Task: estimate the DFT (PBE) result for LiI in Fm-3m.
Answer: Poisson's ratio νH in the Hill approximation 0.219, polycrystalline longitudinal sound velocity 3.045 km/s, polycrystalline transverse sound velocity 1.826 km/s and elastic Debye temperature θD 198.9 K
Experimentally, it has a Poisson's ratio of 0.262 (NaCl structure, polycrystal, 298 K, Voigt-Reuss-Hill average of single-crystal constants, from single-crystal elastic constants), a longitudinal speed of sound of 2.846 km/s (isotropic speed), a transverse speed of sound of 1.608 km/s (isotropic speed) and a Debye temperature of 200.5 K (calorimetric, low-temperature heat capacity).

Q: What does r2SCAN meta-GGA give for B2 AlCo in Pm-3m?
A: The Poisson's ratio νH in the Hill approximation is 0.226, the polycrystalline longitudinal sound velocity is 7.720 km/s, the polycrystalline transverse sound velocity is 4.594 km/s and the elastic Debye temperature θD is 676.4 K.
In the lab, it shows a Debye temperature of 630 K (calorimetric, adiabatic low-temperature calorimetry).

Q: What does r2SCAN meta-GGA give for rock salt TiC?
A: The Poisson's ratio νH in the Hill approximation is 0.205, the polycrystalline longitudinal sound velocity is 10.31 km/s, the polycrystalline transverse sound velocity is 6.282 km/s and the elastic Debye temperature θD is 954.6 K.
Measurements on it find a Poisson's ratio of 0.19, a longitudinal speed of sound of 10.03 km/s (298 K), a transverse speed of sound of 6.1 km/s (ceramic, 96% dense, pulse-echo ultrasonic) and a Debye temperature of 940 K (from elastic constants, per gram-atom of alloy).

Task: estimate the DFT (PBE) result for SnTiSr2O6 in No. 225 (at the lattice parameters of Ba2TiSnO6).
Answer: Poisson's ratio νH in the Hill approximation 0.234, polycrystalline longitudinal sound velocity 6.535 km/s, polycrystalline transverse sound velocity 3.853 km/s and elastic Debye temperature θD 530.4 K